Simulation summary

[DFT (r2SCAN)] intermetallic CaLa₂Pd₉ (P4/mmm): V/N = 18.1 Å³ per atom
[DFT (r2SCAN)] intermetallic Mo₂CoNi (Pmmm): V/N = 13.0 Å³ per atom
[r2SCAN+rVV10] Tc₂Br₈F (P-1): V/N = 28.3 Å³ per atom
[r2SCAN+U] Fr2NaMoF6 (Fm-3m): V/N = 18.1 Å³ per atom
[DFT (r2SCAN)] intermetallic Ba₁₂SrAu₇ (R-3): V/N = 47.6 Å³ per atom
[DFT (r2SCAN)] Y2PtGa (P4/mmm): V/N = 22.0 Å³ per atom
[DFT (r2SCAN)] Cs₂NaIrF₆ (cesium sodium iridium fluoride) (R-3m): V/N = 17.5 Å³ per atom
[DFT (r2SCAN)] Rb₂PbO₃ (rubidium lead oxide) (Cmc2₁): V/N = 20.4 Å³ per atom; vs observed: volume = 20.34 Å³/atom (diffraction)
[DFT (r2SCAN)] Ba3ZnNp2O9 (P-3m1): V/N = 15.5 Å³ per atom
[r2SCAN+rVV10] CsNaMg2P2 (P4mm): V/N = 26.7 Å³ per atom
[r2SCAN+rVV10] Ta₃SeBr₆Cl (P3m1): V/N = 25.3 Å³ per atom
[DFT (r2SCAN)] intermetallic Fe₂Ni₃Pd₃ (Pmmm): V/N = 12.7 Å³ per atom
[DFT (r2SCAN)] CoRhPd4 (C2/m): V/N = 14.3 Å³ per atom
[DFT (r2SCAN)] AuZn5 (P-62m): V/N = 14.5 Å³ per atom
[DFT (r2SCAN)] LiCoS2 (P-3m1): V/N = 14.2 Å³ per atom
[DFT (r2SCAN)] intermetallic Zn₃Ga₆Sn (Cmc2₁): V/N = 18.7 Å³ per atom
[DFT (r2SCAN)] intermetallic Sc₄Ni₂Ru (R-3m): V/N = 17.7 Å³ per atom
[r2SCAN+rVV10] Ag4SbTe4 (C2/m): V/N = 27.2 Å³ per atom
[DFT (r2SCAN)] SrScAsH₂ (Cmcm): V/N = 17.1 Å³ per atom
[DFT (r2SCAN)] Li₃YbSb₂ (lithium ytterbium antimonide) (P-3m1): V/N = 21.4 Å³ per atom
[DFT (r2SCAN)] BaLaPt2As2 (P-3m1): V/N = 24.4 Å³ per atom
[r2SCAN+rVV10] Zr₂Te₃Se (P-3m1): V/N = 29.8 Å³ per atom
[r2SCAN+rVV10] C₁₅H₁₇BrN₂O₄ (P2₁): V/N = 9.7 Å³ per atom
[DFT (r2SCAN)] ScHf₂TiN₄ (scandium hafnium titanium nitride) (P2/m): V/N = 11.1 Å³ per atom